MoAl5 (P6322): calculated and measured properties

Lattice constant c
- calculated, r2SCAN meta-GGA: 8.827 Å
- calculated, DFT (PBE): 8.885 Å
- calculated, DFT (PBEsol): 8.827 Å
- lab: 8.86 Å (diffraction)

Volume
- calculated, r2SCAN meta-GGA: 15.13 Å³/atom
- calculated, HSE12s: 15.08 Å³/atom
- calculated, PET-OMAD-S (machine-learned potential): 15.13 Å³/atom
- calculated, DFT (PBEsol): 15.17 Å³/atom
- calculated, rSCAN: 15.11 Å³/atom
- calculated, LAK: 15.25 Å³/atom
- calculated, WC: 15.23 Å³/atom
- calculated, PET-MAD-S 1.6 (machine-learned potential): 15.05 Å³/atom
- calculated, r2SCAN+rVV10: 15.07 Å³/atom
- calculated, HSE06 hybrid DFT: 15.15 Å³/atom
- calculated, DFT (PBE): 15.47 Å³/atom
- calculated, DFT-LDA: 14.8 Å³/atom
- calculated, TPSS: 15.24 Å³/atom
- calculated, PET-OMat-S (machine-learned potential): 15.37 Å³/atom
- lab: 15.43 Å³/atom (diffraction)

Lattice constant a
- calculated, r2SCAN meta-GGA: 4.87 Å
- calculated, DFT (PBEsol): 4.879 Å
- calculated, DFT (PBE): 4.912 Å
- lab: 4.912 Å (diffraction)